We ran rigid-ion Morse (force field) on tetragonal perovskite BaTiO3 ((001)-plane biaxial strain: -1.5%) (remark: doubtful; without LO-TO splitting) and found that its top optical phonon is 662 cm⁻¹. Experiment gives unstrained BaTiO3 (P4mm) a highest zone-centre phonon of 515 cm⁻¹ (single crystal, Raman).